Computed values

[r2SCAN] YBi(BO3)2 [R-3]: net magnetization = 0.00 μB/atom
[r2SCAN] Li₂Ba₂AsP [Pmmn], (101) facet: valence band maximum below the vacuum level = 3.18 eV
[r2SCAN+rVV10] MgNi₈Zn₁₁Ge₄ [Cm]: incompressibility = 134 GPa
[r2SCAN+rVV10] Ag₂Al₂Sn₃GeS₈ [P2₁]: formation energy = -0.64 eV per atom
[the study of doping limits (r2SCAN+rVV10, against HSE06's band edges)] NaRhSeS [R3m]: E_F − E_V at the p-type doping limit = -0.95 eV, depth of the n-type pinning level below the bottom of the conduction band = 0.18 eV
[r2SCAN+rVV10] Li₃Ga₂O₃(BO₃) [Cmc2₁]: formation energy = -2.33 eV per atom
[r2SCAN] Cu₂NiSi [I4̄m2]: net magnetization = 0.00 μB/atom
[r2SCAN+rVV10] PoTeO4 [P21/c]: ρ = 7.44 g/cm³, formation energy with respect to competing phases = 25 meV/atom, atomization energy per atom = 3.84 eV per atom
[PBEsol] Ta₆Nb₃Tl₃N₄ [P6₃/mcm]: formation energy = -0.69 eV per atom
[r2SCAN] Ba₂AgNb₃O₁₀ [I4̄m2]: shear modulus G = 34 GPa, Young modulus = 91 GPa
[r2SCAN, from the Fermi surface] Co3Si [P63/mmc]: mean plasma energy ħω_p = 4.75 eV
[HSE06] SrB₅C₂N₂H₃ [P1]: average volume per atom = 9.4 A^3/atom
[HSE06, as a correction to r2SCAN+rVV10] Cd₆Zn(SH)S₆Cl [Pmn2₁], (010) facet (remark: about 1.0 eV less on a face of like energy): E_vac − E_VBM (HSE06) = 7.60 eV, electron affinity χ calculated with HSE06 = 5.16 eV
[r2SCAN] Hf₃Ta₃Sn₂C₄ [P3̄m1] (remark: 52% if the elements aren't told apart): surface area fraction of the dominant form on the equilibrium crystal shape = 32 %
[r2SCAN] Mn₄Al₁₁ [P1̄]: ρ = 4.03 g/cm³, formation energy with respect to competing phases = 8 meV/atom, atomization energy per atom = 3.72 eV per atom, DOS at E_F = 0.30 per eV per atom
[r2SCAN+rVV10] Cs4Ag21Cd12 [P-3]: surface area fraction of the dominant form on the equilibrium crystal shape = 75 %, crystal elongation from the Wulff construction = 1
[r2SCAN+rVV10] HgZn3S4 [Pmn21]: shear modulus G = 28 GPa, Young modulus = 75 GPa
[r2SCAN] La₃Bi₅O₁₂ [I4̄3m]: ρ = 7.50 g/cm³, formation energy with respect to competing phases = -37 meV/atom, atomization energy per atom = 5.12 eV per atom
[r2SCAN+rVV10] Li₂ZnGeTe₄ [I4̄2m]: formation energy = -0.56 eV per atom
[HSE06] Sb₃AsTe₆ [P2₁/m]: theoretical bandgap = 0.36 eV
[r2SCAN] La₂Cu₂Ge₂NH [P4̄m2]: formation energy with respect to competing phases = 98 meV/atom
[r2SCAN] TaNiPd₄Au₄ [Amm2]: net magnetization = 0.00 μB/atom
[r2SCAN] Be₄BO₄N [R3m], (112̄0) facet: valence band maximum below the vacuum level = 5.79 eV
[r2SCAN] Hf₂Ta₄Rh₇Sb₇ [P1], (001) facet (remark: may be polar): E_surf = 1.71 J/m2
[r2SCAN] Ti₂V₃Tc₄ [P3̄m1]: average volume per atom = 14.1 A^3/atom
[r2SCAN] Y₆Hf₁₂Ga₄N₉ [C2/m]: incompressibility = 157 GPa
[r2SCAN+rVV10] KNaGa₂Ti₄O₁₂ [P2₁/m]: formation energy = -2.86 eV per atom
[r2SCAN+rVV10] HfF4 [R3m]: net magnetization = 0.00 μB/atom
[QSGW] CsGaS2-mC16 [C2/c]: theoretical bandgap = 5.92 eV
[r2SCAN] Bi₂ZnS₄ [Fd3̄m]: ρ = 5.80 g/cm³, formation energy with respect to competing phases = 83 meV/atom, atomization energy per atom = 3.05 eV per atom
[r2SCAN] TiNbMn₂Si₂ [Pmn2₁]: largest atom-resolved magnetic moment = 2.58 μB, magnetization = 0.62 T, magnitude of the spin polarisation of the Fermi-level density of states = 16 %, energy of the lowest non-ferromagnetic order relative to the ferromagnetic state = 19 meV per magnetic atom
[HSE06] KGaO₂ [Pbca]: average volume per atom = 15.2 A^3/atom [experiment: volume = 15.07 Å³/atom (diffraction)]